[PBEsol] FeAs2 (Pnnm), -3% uniaxial strain along [100]: volume = 15 Å³/atom [experiment: unstrained FeAs2 (Pnnm): volume 15.24 Å³/atom (diffraction)]
[PBEsol] alpha-Li3Sb: conduction-band effective mass = 0.27 m₀
[LDA] Li2AgIn (F-43m): volume = 16 Å³/atom [experiment: volume 17.74 Å³/atom (diffraction)]
[PBEsol] orthorhombic TaTiW2 (Pmmm, orthorhombic): volume = 16 Å³/atom
[PBE0@PBE] reidite (O4SiZr) (I41/a, tetragonal): calculated direct band gap = 7.268 eV
[PBEsol] NbMoRhAl (P4mm): heat of formation = -0.4 eV atom⁻¹
[LDA+U] rhombohedral GeMgO2 (R-3m, rhombohedral): calculated band gap = 0.9 eV
[MACE-MPA-0 (machine-learned potential)] rhombohedral NSr2 (R-3m, rhombohedral): heat of formation = -0.6 eV atom⁻¹
[PBE] trigonal ordered Ga0.5Al0.5N (P3m1, trigonal), in the unit cell of InAlN2: conduction-band effective mass = 0.16 m₀
[PET-MAD-S 1.6 (machine-learned potential)] tetragonal InTe2Tl (I4/mcm, tetragonal): volume = 34 Å³/atom [experiment: volume 32.28 Å³/atom (diffraction)]
[MS2] tetragonal MgS3Zn2 (I-4m2, tetragonal) (remark: doubtful: it includes the strain energy of another functional's geometry): heat of formation = -1.1 eV atom⁻¹
[PBEsol] CsCl-type CdSr: volume = 31 Å³/atom [experiment: volume 32.07 Å³/atom (diffraction)]
[r2SCAN] trigonal ordered Ga0.5Al0.5P (P3m1, trigonal): harmonic mean of the directional hole effective masses = 0.343 m₀
[vdW-DF-cx] fluorite-type H2Lu: volume = 10 Å³/atom [experiment: volume 10.62 Å³/atom (diffraction)]
[PBEsol] rhombohedral Al3As4B (R3m, rhombohedral): Debye temperature from elastic constants = 402.1 K
[MACE-MPA-0 (machine-learned potential)] trigonal ordered ZnS0.5Se0.5 (P3m1, trigonal): volume = 22 Å³/atom
[PBEsol] rhombohedral BeHgS2 (R3m, rhombohedral), uniaxial [0001] strain of +3.6%, laterally clamped: conduction-band effective mass = 0.10 m₀
[PBEsol] rhombohedral C2SiZr (R3m, rhombohedral): length of lattice vector a = 3.286 angstrom, lattice constant c = 16.88 angstrom, ρ = 4.524 g/cc, mean nearest-neighbour distance = 1.970 angstrom, shortest C–X distance (X in the first shell) = 1.896 angstrom, distance from C to its farthest first-shell neighbor = 2.111 angstrom
[r2SCAN] alpha-GeTe, -1% uniaxial strain parallel to [1-100]: volume = 28 Å³/atom [experiment: unstrained GeTe (Fm-3m): volume 26.81 Å³/atom (diffraction)]
[LDA] tetragonal C2SiTi (P-4m2, tetragonal), ε_biax = -3% in the (110) plane, all other strains zero: strain-induced change in total energy = 30.24 meV per atom, avg. in-plane stress (+ = tension) = -14.77 GPa
[r2SCAN+rVV10] trigonal AlAsIn2P2 (P3m1, trigonal): harmonic mean of the directional hole effective masses = 0.212 m₀
[LDA] NiSe (P63/mmc), on the lattice of NiS: magnetic moment = 0.0 μ_B/atom
[PBE+rVV10L] wurtzite GaN (P63mc), -1% uniaxial strain along [0001]: strain-induced change in total energy = 1.238 meV per atom, uniaxial stress σ (positive in tension) = -3.281 GPa
[PBEsol] D022 NbPd3: ρ = 11.45 g/cc, mean nearest-neighbour distance = 2.740 angstrom, length of lattice vector a = 3.875 angstrom, lattice constant c = 7.964 angstrom, average Pd-site bond length (12 nearest neighbors) = 2.765 angstrom [experiment: a = 3.87, c = 7.96 Å (diffraction)]
[r2SCAN+D4] rock-salt BaSe (Fm-3m), +1% biaxial strain in the (001) plane, other dimensions held: strain-induced change in total energy = 2.161 meV per atom, avg. in-plane stress (+ = tension) = 0.984 GPa
[PBEsol] rhombohedral AgCu3O2 (R-3m, rhombohedral): G_Hill = 10.69 GPa, aggregate Young's modulus Y (VRH) = 30.83 GPa, highest Γ-point phonon frequency of the simulation cell = 629.1 cm^-1, Poisson's ratio ν_H in the Hill approximation = 0.442, polycrystalline longitudinal sound velocity = 3.939 km/s, transverse sound velocity v_t of the polycrystalline aggregate = 1.268 km/s
[PBEsol] trigonal Mg2N2Sr (P-3m1, trigonal): harmonic mean of the directional hole effective masses = 0.479 m₀, G_Hill = 74.10 GPa, aggregate Young's modulus Y (VRH) = 178.1 GPa, elastic tensor component C11 = 195.1 GPa, elastic tensor component C12 = 52.82 GPa
[PET-OMAD-S (machine-learned potential)] RhIrAl2 (P4/mmm): volume = 13 Å³/atom
[r2SCAN] rhombohedral Te2TlY (R-3m, rhombohedral), in the unit cell of KYTe2: calculated direct band gap = 1.568 eV
[PBEsol] rhombohedral Nb2W3 (R-3m, rhombohedral) (remark: without LO-TO splitting): highest Γ-point phonon frequency = 250 cm^-1
[PET-OMAD-S (machine-learned potential)] NiAl3 (P-6m2): G_Hill = 36.22 GPa, aggregate Young's modulus Y (VRH) = 97.76 GPa, elastic tensor component C11 = 151.2 GPa, elastic tensor component C12 = 89.70 GPa, elastic tensor component C13 = 71.58 GPa, elastic tensor component C33 = 211.3 GPa [experiment: NiAl3 (Pnma): Young's modulus 138 GPa (single crystal, whisker, along its axis, median)]
[r2SCAN] cubic Ni3Si (Pm-3m, cubic) (remark: doubtful): λ_e-ph = 0.125, electronic mean free path ℓ at 300 K = 9.306 nm